Q: What does DFT (PBEsol) give for a (001) slab of Ir2O2F3 [C2/c] (5.4 Å thick)?
A: The surface energy per unit area is 1.30 J/m^2.

Q: What does optB88-vdW give for a neutral missing iridium atom (v(Ir)) in Sc3Ir3Ge2Si [P31m] (simulation box of 27 atoms)?
A: The electronic density of states near the Fermi level (within about 0.4 eV) is 0.426 states/eV per atom.

Q: What does r2SCAN+D3(BJ) give for a (11-20) slab of MgYAu2Zn2 [P-3m1] (8.9 Å thick)?
A: The surface energy per unit area is 1.49 J/m^2.

Q: What does hybrid DFT (HSE06) give for a (100) slab of MgZn3O4 [I4/mmm] (4.3 Å thick)?
A: The calculated energy band gap is 2.68 eV.
When MgZn3O4 (alloy, P63mc) is measured, the band gap is 3.83 eV (film, optical absorption).

Task: estimate the SevenNet-l3i5 (machine-learned potential) result for the (110) surface of Y3Ag2In [P4/mmm] (5.1 Å film).
Answer: surface energy per unit area 0.66 J/m^2

Q: What does DFT (r2SCAN) give for an antimony-for-selenium substitution (Sb(Se)) (site 4 of 6) in CaAsSe3 [P1] (1-in-18 replacement)?
A: The unit-cell parameter a is 5.935 Å, the b-axis length is 5.832 Å, the lattice parameter c is 8.478 Å, the average distance from the impurity site to the 6 nearest atoms is 3.100 Å and the ΔV_atom/V_atom is -0.669 %.

Q: What does DFT (r2SCAN) give for a (010) slab of Mg2PtPd3 [Cmmm] (12.1 Å thick)?
A: The surface energy per unit area is 1.45 J/m^2.

Task: estimate the BLYP result for a neutral O vacancy (site 2 of 4) in Sr3NbTi2O9 [Cmmm] (30-atom cell, from the pure elements) (remark: doubtful: it includes the strain energy of another functional's geometry).
Answer: energy of formation 6.15 eV

Task: estimate the rSCAN result for BaPtAuBiSb [P21/m].
Answer: electronic density of states near the Fermi level (within about 0.4 eV) 0.336 states/eV per atom

Task: estimate the r2SCAN+SOC result for a beryllium-for-indium substitution (Be(In)) in Pd3In [Pm-3m] (1-in-8 replacement).
Answer: electronic density of states near the Fermi level (within about 0.4 eV) 0.728 states/eV per atom

Q: What does MACE-MPA-0 (machine-learned potential) give for FePt4Pd4 [I4/mmm]?
A: The atomic volume is 15.2 Å³/atom.

Task: estimate the hybrid DFT (HSE06) result for a thin film exposing the (010) face of Ir2Pt (approximately 12 Å thick, with Rh on the outermost Ir sites).
Answer: electronic density of states near the Fermi level (within about 0.2 eV) 0.781 states/eV per atom

Task: estimate the DFT (PBEsol) result for TaNb2WC4 [R3m].
Answer: second-order elastic constant C33 572.6 GPa, second-order elastic constant C44 264.7 GPa, Poisson's ratio from the Hill-averaged bulk and shear moduli 0.238, speed of sound (longitudinal, polycrystalline) 7.413 km/s, transverse elastic wave velocity in the polycrystal 4.346 km/s and Debye characteristic temperature from elastic data 649.2 K

Task: estimate the SevenNet-0 (machine-learned potential) result for Sc4Ni2GaGe4 [C2/m] (remark: without LO-TO splitting).
Answer: highest phonon wavenumber at q = 0 (without LO–TO splitting) 238 1/cm

Q: What does WC give for a (101) slab of BaCo2N2 [I4/mcm] (10.0 Å thick)?
A: The WF is 2.79 eV.

Q: What does DFT (r2SCAN) give for a (001) slab of Pd4Ag [Immm] (6.9 Å thick)?
A: The WF is 4.90 eV.